Computed values

InScN2 (P3m1) / DFT-PBE / theoretical minimum vertical band gap 1.484 eV
MgZn₂SeTe₂ (Imm2), -1.6% (001) biaxial strain / PBE+D3(BJ) / theoretical VBM–CBM gap 1.5 eV
Ta₃Hf₄ZrSi₈ (Pmm2) / DFT-PBEsol (remark: doubtful: it includes the strain energy of another functional's geometry) / ΔH_f -0.4 eV atom⁻¹
MoSeTe, sheet, +4.5% biaxial strain in its plane / DFT-PBE / E_vac − E_F 4.8 eV
C3Si5 (P3m1) / DFT-PBEsol / average volume per atom 11 Å3/atom
macedonite (PbTiO₃) / GW (G0W0 from LDA) / theoretical minimum vertical band gap 3.753 eV
Co4NiAl5 (P4/m) / MEAM (force field) / lowest zone-centre optic mode frequency (negative when imaginary) 95.89 cm^-1
RbCoPBr (Cc) / DFT-PBEsol / ΔH_f -0.5 eV atom⁻¹
Y₂CoSn₈ (P4/mmm) / r2SCAN+rVV10 / average volume per atom 24 Å3/atom
B1 CsBr, -1.5% (001) biaxial strain / PBE+D4 (remark: without LO-TO splitting) / ω_max(Γ) 80 cm^-1; vs observed: unstrained CsBr (Pm-3m): highest zone-centre phonon = 76.39 cm⁻¹ (measured phonon dispersion)
ordered Mg₀.₂₅Cd₀.₅Zn₀.₂₅S (P3m1), -1% [11̄00] uniaxial strain / DFT-r2SCAN / average volume per atom 23 Å3/atom
CrPSe4, sheet, -2.4% biaxial strain in its plane / DFT-PBEsol / ionisation energy 5.0 eV
CdSeMoO₆, 2D slab, biaxial strain ε_∥ = +1.5% / DFT-r2SCAN / mean nearest-neighbor separation 1.807 Å / thickness between the outermost atoms 7.743 Å / shortest Cd–neighbor distance in the first coordination shell 2.229 Å / first-shell Cd bond distance (max.) 2.229 Å
CdHg₂S₃ (C222) / DFT-PBEsol / ΔH_f -0.4 eV atom⁻¹
Pb₃SnSe₄ (Cmmm) / PET-OMat-S (machine-learned potential) / arithmetic mean of the Voigt and Reuss shear moduli 22.68 GPa / modulus of elasticity (Hill average) 58.04 GPa / VRH Poisson's ratio 0.280 / v_L (polycrystal) 3.158 km/s / shear sound speed (polycrystalline) 1.746 km/s / Debye temperature derived from elastic moduli 187.5 K
BN, 2D slab / PBE+D4 / theoretical VBM–CBM gap 4.7 eV